Task: estimate the PET-OMat-S (machine-learned potential) result for MgW (space group Cmmm, orthorhombic) (remark: without LO-TO splitting).
Answer: top optical phonon 287 cm-1

Task: estimate the PBEsol result for AuAsSSe (space group Amm2, orthorhombic) (P = 1 GPa).
Answer: volume 19.8 Å³/atom

Q: What does rev-vdW-DF2 give for Pt2PAsSe6 (space group Cm)?
A: The density is 7.097 g/cm³, the mean distance to the nearest neighbour is 2.430 Å, the lattice constant a is 6.468 Å, the lattice constant b is 11.24 Å, the lattice constant c is 6.612 Å and the β of the conventional cell is 109.2 °.

Q: What does r2SCAN give for AuCu5Sn6 (space group P-3m1, trigonal) (+1.5% strain applied along the [0001] axis)?
A: The lattice constant a is 4.162 Å, the lattice constant c is 15.58 Å, the density is 8.718 g/cm³, the mean distance to the nearest neighbour is 2.635 Å, the shortest distance from Au to its first shell of neighbours is 2.733 Å and the longest distance from Au to its first shell of neighbours is 2.830 Å.

Task: estimate the PBE+D3(BJ) result for VMn3O8 (space group R-3m).
Answer: density of states within about 0.4 eV of the Fermi level 0.311 states/eV per atom and largest spin moment on one atom 2.886 μB

Q: What does r²SCAN+rVV10 give for ordered Zr0.5Ti0.5O2 (space group P21, monoclinic)?
A: The calculated smallest direct gap is 3.076 eV.
As measured, Zr0.5Ti0.5O2 (alloy, Pbcn) has a band gap of 3.65 eV (diffuse reflectance at room temperature).

Q: What does PBE give for LiInSeTe (space group P3m1, trigonal)?
A: The bulk modulus is 34 GPa.

Task: estimate the PBE result for lanthanum lutetium oxide (space group P3m1, trigonal) (remark: without LO-TO splitting).
Answer: top optical phonon 512 cm-1